Simulation summary

PBE+D3 gives weissbergite (TlSbS2) (space group P-1) a ΔHf of -0.37 eV per atom.
When NiB (Cmcm) is measured, the formation enthalpy is -46 kJ/mol (quoted from thermochemical reference data). r²SCAN gives CrB-type NiB a ΔHf of -0.24 eV per atom.